Calculated properties

When Se (P3121) is measured, the highest zone-centre phonon is 236 cm⁻¹ (chain-structured selenium, powder, Raman spectroscopy). Within PBEsol+D3(BJ), Se in P3_121, No. 152 (remark: without LO-TO splitting) is found to have a highest zone-center phonon of 199 cm⁻¹. HfSi5C4Ge2 in Pmm2, No. 25 was studied in AM05 (remark: doubtful: the average over energy may be far from the value at the Fermi level itself, and can even change the other way), where its density of states within about 0.4 eV of the Fermi level equals 0.188 states/eV per atom. W2Se3Te in C2/m, No. 12 was studied in optB88-vdW, where its volume equals 23.0 Å³ per atom. Nb2CSi in Pmmn (at 12 GPa) was studied in DFT (PBEsol), where its density of states within about 0.2 eV of the Fermi level equals 0.576 states/eV per atom. Within SevenNet-0 (machine-learned potential), CsSnClI2 in Pmmm, No. 47 ((001) in-plane biaxial strain of +0.5%) is found to have a volume of 44.5 Å³ per atom. W3MoO12 in Pmmm, No. 47 (ε_[100] = -0.5%, uniaxial) was studied in DFT (PBE), where its longest distance from O to its first shell of neighbours equals 1.915 Å and its mean transverse strain equals 0.035 %. Within DFT (PBEsol), Ta2NbTiN4 in P3m1, No. 156 ((0001) in-plane biaxial strain of -0.5%) is found to have a volume of 10.1 Å³ per atom. Within HSE06@PBE, an isolated sheet of Al2BN3 (biaxial strain ε∥ = +1%) is found to have a calculated band gap of 4.32 eV. B2 RuHf was studied in rev-vdW-DF2, where its calculated band gap equals 0.00 eV. A sheet of SnSeTe was studied in HSEsol, where its calculated band gap equals 0.00 eV. WMoCo6 in P-6m2, No. 187 was studied in MACE-MPA-0 (machine-learned potential) (remark: without LO-TO splitting), where its highest zone-center phonon equals 251 cm⁻¹. Within DFT (PBE), an isolated sheet of Mo3S5Te (biaxial strain ε∥ = +1%) (remark: doubtful) is found to have an ionization energy of 5.22 eV. Within r2SCAN+D3(BJ), AgNS2 in Imm2 is found to have a longest distance from Ag to its first shell of neighbours of 2.135 Å. In the lab, unstrained BP (F-43m) shows a volume of 11.68 Å³/atom (diffraction). zinc-blende BP in F-43m (+0.75% biaxial strain in the (001) plane) was studied in PET-OMat-S (machine-learned potential), where its volume equals 11.9 Å³ per atom. Within SevenNet-l3i5 (machine-learned potential), KNaFeF4 in Amm2, No. 38 is found to have a volume of 15.7 Å³ per atom. Within DFT (PBEsol), NaLi5P2 in P3m1 is found to have a density of 1.544 g/cm³, a mean distance to the nearest neighbour of 2.528 Å, a lattice constant a of 4.301 Å, a lattice constant c of 8.030 Å and a mean distance from the P site to its 11 nearest neighbours of 2.702 Å. HgSe2 in Pa-3, No. 205 was studied in MACE-MPA-0 (machine-learned potential) (remark: without LO-TO splitting), where its highest zone-center phonon equals 237 cm⁻¹. VCoNiSi3 in R3m, No. 160 (under uniaxial strain of +3.6% in the [0001] direction, other dimensions fixed) was studied in PET-OMat-S (machine-learned potential), where its energy relative to the unstrained cell equals 12.93 meV/atom and its uniaxial stress, positive in tension equals 8.348 GPa. Within SevenNet-l3i5 (machine-learned potential), Cd2ZnTe3 in I-4m2, No. 119 is found to have an elastic constant C44 of 20.03 GPa, a Poisson's ratio (Hill average) of 0.334, a longitudinal speed of sound in a polycrystal of 3.211 km/s, a transverse speed of sound in a polycrystal of 1.604 km/s and an elastic Debye temperature of 165.3 K. Experiment gives Na3BiO4 (monoclinic, P2/c) a band gap of 2.61 eV (powder). Na3BiO4 in I-42m was studied in hybrid DFT (HSE06), where its calculated band gap equals 3.03 eV. ZnHgSeTe in Pmm2, No. 25 ((100) in-plane biaxial strain of +1%) was studied in Stillinger-Weber (force field) (remark: without LO-TO splitting), where its highest zone-center phonon equals 301 cm⁻¹. Within DFT (PBEsol), Hf3Nb2CN4 in R-3m (+5.4% shear strain between [1-100] and [0001]) is found to have a density of states within about 0.2 eV of the Fermi level of 0.340 states/eV per atom, an energy relative to the unstrained cell of 22.51 meV/atom and a shear stress of 12.06 GPa. When TiO2 (anatase, I41/amd) is measured, the smallest direct gap is 3.5 eV. Within GW (G0W0@PBE), TiO2 in P42/nmc is found to have a calculated smallest direct gap of 3.865 eV. NiW in Pmm2, No. 25 was studied in DFT (PBEsol), where its formation energy equals 0.08 eV per atom. Within r2SCAN+D3(BJ), W4S5Se3 in Pm, No. 6 ((001) in-plane biaxial strain of +1%) is found to have a volume of 19.3 Å³ per atom. Within DFT (r2SCAN), Sr2HfSnO6 in C2/m, No. 12 is found to have a formation energy of -3.08 eV per atom. Within DFT (PBE), Sr3SiSe in P3m1, No. 156 is found to have a formation energy of -0.77 eV per atom. Within EAM (force field), Fe8Co7Ni in P4/mmm, No. 123 is found to have a shear modulus (Hill average) of 64.81 GPa, a Young's modulus (Hill average) of 173.5 GPa, an elastic constant C11 of 209.9 GPa, an elastic constant C12 of 164.0 GPa, an elastic constant C13 of 164.0 GPa and an elastic constant C33 of 209.7 GPa. Within PBE+D3(BJ), Mo2SSe2Te in P3m1, No. 156 ((0001) in-plane biaxial strain of +0.8%) is found to have a lattice constant a of 3.323 Å, a lattice constant c of 12.78 Å, a density of 6.926 g/cm³, a mean distance to the nearest neighbour of 2.528 Å, a shortest distance from Mo to its first shell of neighbours of 2.433 Å and a longest distance from Mo to its first shell of neighbours of 2.701 Å. Within DFT (PBE), In4PSb3 in Pmm2 is found to have a volume of 33.8 Å³ per atom. Within DFT (PBE), CrN in I4/mmm (at 5 GPa) is found to have a magnetic moment of 0.00 μB per atom. InGaSe3 in P6_3/mmc, No. 194 was studied in PET-OMat-S (machine-learned potential), where its volume equals 25.9 Å³ per atom.